First-principles data

## Cu₃GeS₄ (P4̄3m)
r²SCAN+rVV10 results
atomic volume: 20 Å³ per atom
measured: Cu3GeS4 (C2/c): volume 28.57 Å³/atom (296 K, diffraction)

## AlGaGe₂Si₄Te₂ (R3m)
r²SCAN+rVV10 results
net spin moment: 0.0 μB/atom

## Hf2TiO6 (P42/mnm), (110) surface
r²SCAN+U results
surface energy: 1.0 J m-2

## BONH₂ (P2₁2₁2₁)
HSE06+D3 results
net spin moment: 0.0 μB/atom